First-principles data

compound, symmetry, system, theory, remark, result, experiment
Zr2SOH2Br2, "Pm, #6", shear strain of +1.2% between the [100] and [010] directions, r2SCAN+D3(BJ), -, median optical excitation energy 6.006 eV; ΔE vs. the undeformed cell 0.557 meV per atom; shearing stress (τ) 0.853 GPa, -
C10H12As2, "P-1, #2", -, PET-OMat-S+D3(BJ) (machine-learned potential), without LO-TO splitting, highest optical phonon frequency at Γ 3112 1/cm, -
Hf2MnCo3, R-3m, "-1.5% biaxial strain in the (0001) plane, other dimensions held", PBEsol, -, magnetic moment per atom 0.4 μ_B/atom, -
HfMnIr2Co2Al2, "P-4m2, #115", -, r2SCAN, -, calculated E_g 0.0 eV, -
MgCoIrSn, "F-43m, #216", biaxially strained by -3% in the (110) plane, PBEsol+DMFT, -, largest paramagnetic-state d-shell local moment at long times 0.382 Bohr magnetons; instantaneous d-shell moment (maximum over sites) 1.371 Bohr magnetons; quasiparticle mass enhancement 1.680, -
indium bismuthide, "P4/nmm, #129", biaxially strained by -1.2% in the (100) plane, HSE06, doubtful, DOS within ~0.2 eV of E_F 0.116 states/eV per atom, -
SrPbHf2O6, Imm2, +1.5% biaxial strain in the (100) plane, HSE06, -, cell volume per atom 14 Å³/atom, -
Zr3B4, "Immm, #71", -, r2SCAN, -, E_f -0.9 eV atom⁻¹, -
YAgSTe, R-3m, -, rev-vdW-DF2, -, cell volume per atom 25 Å³/atom, -
EuSrTi2O6, "I-42m, #121", biaxially strained by +0.75% in the (001) plane, MACE-MPA-0 (machine-learned potential), -, ΔE vs. the undeformed cell 1.257 meV per atom; average in-plane stress (tensile positive) 2.182 GPa, -
C18H14N2S4, "P21/c, #14", biaxially strained by +0.5% in the (100) plane, HSE06+D3(BJ), -, calculated E_g 3.0 eV, -
Sc4SiO8, "C2/m, #12", -, r2SCAN, -, cell volume per atom 11 Å³/atom, -
Ta3MoC4, "Pm-3m, #221", -, r2SCAN, -, cell volume per atom 11 Å³/atom, -
CoPt3, P4/mmm, -, rSCAN, -, lowest ω_opt(Γ) (< 0 if imaginary) 81.06 1/cm, -
Ba5BiAsO2, Cm, on the lattice of Ba5BiSbO2, PBEsol, -, calculated minimum direct band gap 1.055 eV, -
HfCr3N2, P4mm, -, PET-OMat-S (machine-learned potential), -, cell volume per atom 11 Å³/atom, -
nickel(II) selenide, "Cmcm, #63", -, MACE-MPA-0 (machine-learned potential), -, cell volume per atom 16 Å³/atom, NiSe (P63/mmc): volume 15.51 Å³/atom (diffraction)
RuPd3Ni2Si3, "Amm2, #38", -, PET-OMat-S (machine-learned potential), -, arithmetic mean of the Voigt and Reuss shear moduli 61.93 GPa; aggregate Young's modulus Y (VRH) 167.3 GPa; isotropic Poisson ratio (VRH) 0.351; longitudinal wave velocity of the polycrystalline aggregate 5.576 km/s; aggregate shear-wave velocity V_S 2.673 km/s; Debye temperature from elastic constants 378.2 K, -
TaPt2Al5, "I4/mmm, #139", -, MACE-MPA-0 (machine-learned potential), without LO-TO splitting, highest optical phonon frequency at Γ 324 1/cm, -
Fe3Al2Si4, "Cmcm, #63", -, PET-OMat-S (machine-learned potential), -, E_f -0.4 eV atom⁻¹, -
LaAgIn2Al, "I-4m2, #119", -, HSE06, -, DOS within ~0.2 eV of E_F 0.209 states/eV per atom, -
UCoSb, F-43m, -, MACE-MPA-0 (machine-learned potential), -, cell volume per atom 21 Å³/atom, -
carbon diselenide, "Pa-3, #205", P = 1.5 GPa, rVV10, -, cell volume per atom 26 Å³/atom, -
Ti2NbSnS8, "P2/m, #10", -, BEEF-vdW, -, E_f -1.0 eV atom⁻¹, -